First-principles data

Formula; Space group; Case; Method; Result; measured
CaB₂C₆; P6/mmm; -; PBEsol, at 300 K with vibrations; atomic volume at 300 K with phonon contributions (PBEsol) 11.50 Å3/atom; -
Sn₃BaTe₂S₂; Pm; -; r²SCAN; "D_calc 5.44 g/cc; E_coh 3.63 eV atom⁻¹"; -
Ba3WO3N2; Cc; -; r2SCAN+rVV10; "D_calc 6.79 g/cc; decomposition energy ΔEd (compound minus competing phases) -26 meV/atom; E_coh 5.91 eV atom⁻¹"; -
Mo₄NbTi; P4/mmm; -; GGA-PBEsol; "D_calc 9.28 g/cc; density of states at the Fermi level 0.57 per eV per atom"; -
Ni₂La₂I; P6₃/mmc; -; GGA-PBEsol; average volume per atom 25 Å3/atom; -
LaLuF6; P-6; -; DD-r2SCANH with spin-orbit coupling; calculated Eg 13.0 eV; -
Sb₂SiS₄F₄; C2; -; r2SCAN+rVV10; calculated Kane parameter Ep for the transition across the lowest direct bandgap 1.11 eV; -
GaHg₂Te₃I; P1; -; r2SCAN+rVV10; "D_calc 6.81 g/cc; E_coh 2.22 eV atom⁻¹"; -
Al₃Tl₄Ge₃O₁₂Cl; P4̄3n; temperature: 300; GGA-PBEsol; "phonon thermal conductivity κph in the best heat-conducting direction at 300 K (Boltzmann transport, PBEsol functional) 0.87 W/mK; directionally averaged isotopically pure lattice thermal conductivity κ_lat at 300 K from the Boltzmann transport equation with the PBEsol functional 0.87 W/mK; 4ph share of the total scattering rate of heat-carrying phonons in a PBEsol phonon BTE calculation at 300 K 14 %; MFP above which phonons contribute half of κL at 300 K from the Boltzmann transport equation with PBEsol 12.6 nm"; -
TaO₂; P2₁/c; -; r²SCAN; average volume per atom 12 Å3/atom; TaO2 (I41/a): volume 11.31 Å³/atom (diffraction)
tetragonal Bi₂Pd; -; -; GGA-PBE; "D_calc 11.39 g/cc; decomposition energy ΔEd (compound minus competing phases) 29 meV/atom; E_coh 3.13 eV atom⁻¹; density of states at the Fermi level 0.45 per eV per atom"; density 11.87 g/cm³ (β, X-ray density)
SnInTeI; Pmn2₁; -; HSE; calculated minimum direct energy gap 1.48 eV; -
Cs2CrCl6; Fm-3m; -; r2SCAN+rVV10; average volume per atom 29 Å3/atom; -
OsSi₄P₄; P1; -; r²SCAN; magnetization M 0.0 μB per atom; -
Pr2Ta2O7Cl2; C2/m; -; r2SCAN, of the electrons alone, at long wavelengths; "refr. index 2.128; double refraction 0.077"; -
TiBeCs₂O₄; Imm2; -; HSE; calculated Eg 5.5 eV; -
Pd₈Ti; I4/mmm; -; r2SCAN, from the optical spectrum; Drude plasma frequency 5.02 eV; -
Bi₂TeO₆; Cmce; -; HSE; calculated Eg 2.9 eV; -
BaICl; Pnma; -; r²SCAN; magnetization M 0.0 μB per atom; -
Na₂B₂F₄H₄; P4̄2m; gap: G0W0; the Bethe-Salpeter equation (on r2SCAN's bands); "BSE-calculated electron–hole binding energy of the lowest-lying spin-singlet exciton 1.639 eV; energy of the first bright exciton relative to the lowest singlet exciton 0.000 meV; energy spacing from the lowest singlet exciton (S1) to the first nondark one 0.000 meV; total oscillator strength f_tot of the first bright exciton 4.62 per nm³; oscillator strength f of the lowest-energy bright exciton, maximized over light polarization 6.9 per nm³; exciton singlet–triplet splitting 532.9 meV"; -
CaTlBr₂Cl; Amm2; -; r2SCAN+rVV10, at 0 K, by one route; Ps 16.0 μC/cm²; -
Bi₂LuO₄Cl; P4/mmm; -; r²SCAN; heat of formation -2.2 eV atom⁻¹; -
LiLaGeS4; Ama2; -; HSE; calculated Eg 3.1 eV; -
CaDyS2; Fd-3m; -; r²SCAN; heat of formation -2.4 eV atom⁻¹; -
Sn₂Hg₃Rb₂F₁₂; C2/m; -; HSE; calculated Eg 3.4 eV; -
SbOCl; C2/m; -; r2SCAN+rVV10; "D_calc 4.41 g/cc; decomposition energy ΔEd (compound minus competing phases) 16 meV/atom; E_coh 3.64 eV atom⁻¹"; SbOCl (P21/c): density 4.31 g/cm³ (directly measured density)
Ga₂KI₃Br₄; P1; -; r2SCAN+rVV10; heat of formation -1.0 eV atom⁻¹; -
Ba₂SrNbO₆H; P1; gap: HSE06, wavelength: 1064, thickness: 500; an independent-particle absorption spectrum (r2SCAN, shifted to HSE06's gap); "calculated energy of the absorption threshold above the fundamental gap 0.36 eV; refractive index at 1064 nm 1.95; double refraction for 1064 nm light 0.066"; -
Li3Pd2Au; P-3m1; -; r²SCAN; average volume per atom 14 Å3/atom; -
ThZnAsN; P4/nmm; -; HSE; calculated Eg 1.1 eV; -
NiLaPO; P4/nmm; -; r²SCAN; "r2SCAN plasma frequency 4.00 eV; r2SCAN square-wire resistivity ρ (w = 8 nm, T = 300 K) 51.4 uOhm cm; Ziman resistivity ρe-ph at T = 77 K (r²SCAN) 12.09 uOhm cm; r2SCAN phonon-limited TCR at 300 K 0.35 % per K; Drude mean free time of electrons at 300 K from the r2SCAN functional 5.2 fs; ρ_max/ρ_min over crystal directions 165.91"; -
VCs₂O₃F; Cm; -; r2SCAN+rVV10; heat of formation -2.6 eV atom⁻¹; -